tetragonal Mg<sub>2</sub>TiPd<sub>9</sub> (space group P4/mmm, #123) | rev-vdW-DF2 | D(E) averaged from about 0.4 eV below to about 0.4 eV above E<sub>F</sub>: 0.842 states/eV per atom
hexagonal MgFe<sub>6</sub>Ge<sub>6</sub> (space group P6/mmm, #191) | DFT (PBEsol) | D(E) averaged from about 0.4 eV below to about 0.4 eV above E<sub>F</sub>: 0.815 states/eV per atom | electron spin polarization in an energy window around E<sub>F</sub>: -51.21 % | largest atomic spin magnetic moment: 1.300 μ_B; vs experiment: ordered moment 1.59 μB (for Fe, powder neutron diffraction)
rhombohedral AuCrTe<sub>2</sub> (space group R-3m, #166) | PBEsol+DMFT | largest local d moment surviving at long times in the paramagnet: 3.270 μ_B | max. d-shell μ<sub>inst</sub>: 3.493 μ_B
orthorhombic WRh<sub>2</sub>Co (100) (space group Ama2, #40), 8.5 Å thick film | optB88-vdW | work function φ: 5.19 eV
Fe2Ni3Cu (space group P4/mmm), (110) surface, 10.5 Å film | r2SCAN+rVV10 | work function φ: 4.68 eV
tetragonal WFe<sub>5</sub>Al<sub>4</sub> (101) (space group P4/mmm, #123), 11.3 Å thick film | DFT (PBEsol) | D(E) averaged from about 0.2 eV below to about 0.2 eV above E<sub>F</sub>: 0.857 states/eV per atom | electron spin polarization in an energy window around E<sub>F</sub>: -30.86 % | largest atomic spin magnetic moment: 2.659 μ_B
Ti3Cu4Al (space group Pmm2), Pd substituting for Cu (site 3 of 3), 1 in 16 | HSE06 hybrid DFT | D(E) averaged from about 0.4 eV below to about 0.4 eV above E<sub>F</sub>: 0.435 states/eV per atom
cubic Zr<sub>4</sub>Ru<sub>7</sub>Si<sub>6</sub> (space group Im-3m, #229), neutral Si antisite on the Ru site (Si<sub>Ru</sub>) (12-fold site), periodic cell with 34 atoms | N12 | D(E) averaged from about 0.4 eV below to about 0.4 eV above E<sub>F</sub>: 0.535 states/eV per atom
SrScP (space group P4/nmm), (100) surface, 10.4 Å film | MS1 | D(E) averaged from about 0.2 eV below to about 0.2 eV above E<sub>F</sub>: 0.775 states/eV per atom
Na2PdCl6 (space group R-3) | TASK | calculated bandgap: 2.10 eV
tetragonal IrWO<sub>4</sub> (space group I4<sub>1</sub>md, #109) | vdW-DF-C09 | D(E) averaged from about 0.4 eV below to about 0.4 eV above E<sub>F</sub>: 0.457 states/eV per atom
tetragonal Rh<sub>2</sub>PdSb (space group I4/mmm, #139), Pt dopant on a Rh site (Pt<sub>Rh</sub>), 1 out of 16 | r2SCAN meta-GGA | substitutional energy: 0.04 eV
orthorhombic Cr<sub>2</sub>NiB<sub>2</sub> (010) (space group Immm, #71), 10.8 Å thick film | r2SCAN meta-GGA | calculated bandgap: 0.00 eV
cubic YPdNiIn (110) (space group F-43m, #216), 4.6 Å thick film | HSE06 hybrid DFT | D(E) averaged from about 0.2 eV below to about 0.2 eV above E<sub>F</sub>: 0.353 states/eV per atom
monoclinic Hf<sub>2</sub>SnSe<sub>5</sub>Te (space group Cm, #8), neutral Se vacancy (V<sub>Se</sub>) (site 4 of 5), 27-atom supercell, elemental reference states | DFT-LDA (remark: doubtful: it includes the strain energy of another functional's geometry) | E<sub>f</sub>: 1.33 eV
Ta5Ru3 (space group P4/mmm), Hf substituting for Ta (site 3 of 3), 1 in 20 | BEEF-vdW | D(E) averaged from about 0.4 eV below to about 0.4 eV above E<sub>F</sub>: 0.908 states/eV per atom
Mg2Cd3S3Te2 (space group R3m) | HSE06 hybrid DFT | calculated bandgap: 1.02 eV
monoclinic Ta<sub>2</sub>CrS<sub>5</sub>Se (space group Cm, #8) | OFR2 | D(E) averaged from about 0.2 eV below to about 0.2 eV above E<sub>F</sub>: 0.404 states/eV per atom | electron spin polarization in an energy window around E<sub>F</sub>: -99.69 % | largest atomic spin magnetic moment: 2.066 μ_B
Na2Li2NpO5 (space group Cm), Pt substituting for Na (site 1 of 2), 1 in 8 | r2SCAN meta-GGA (remark: doubtful: the cells may be in different spin or electronic states, so their differences needn't come from the stated change) | largest atomic spin magnetic moment: 1.353 μ_B
Pd3Tl2Se2 (space group R-3m) | HSE06 hybrid DFT | mean atomic volume: 21.2 A^3/atom
tetragonal Pt<sub>3</sub>Ni<sub>5</sub> (110) (space group P4/mmm, #123), 9.4 Å thick film | r2SCAN meta-GGA | D(E) averaged from about 0.2 eV below to about 0.2 eV above E<sub>F</sub>: 0.927 states/eV per atom | electron spin polarization in an energy window around E<sub>F</sub>: -67.50 % | largest atomic spin magnetic moment: 1.130 μ_B
tetragonal Cs<sub>2</sub>VCl<sub>4</sub>Br<sub>2</sub> (space group I4/mmm, #139) | MACE-MPA-0 (machine-learned potential) | second-order elastic constant C<sub>44</sub>: 4.73 GPa | Poisson's ratio from the Hill-averaged bulk and shear moduli: 0.233 | aggregate compressional wave velocity V<sub>P</sub>: 2.044 km s⁻¹ | speed of sound (shear waves, polycrystal): 1.206 km s⁻¹ | θ<sub>D</sub> from the mean sound velocity: 121.5 K
orthorhombic Ta<sub>4</sub>NbV<sub>3</sub>C<sub>8</sub> (space group Pmm2, #25), neutral C vacancy (Vac<sub>C</sub>) (site 3 of 6), periodic cell with 32 atoms | r2SCAN meta-GGA | D(E) averaged from about 0.4 eV below to about 0.4 eV above E<sub>F</sub>: 0.417 states/eV per atom
orthorhombic MoPt<sub>2</sub>Si<sub>3</sub> (space group Pmc2<sub>1</sub>, #26) | r2SCAN meta-GGA | D(E) averaged from about 0.4 eV below to about 0.4 eV above E<sub>F</sub>: 0.195 states/eV per atom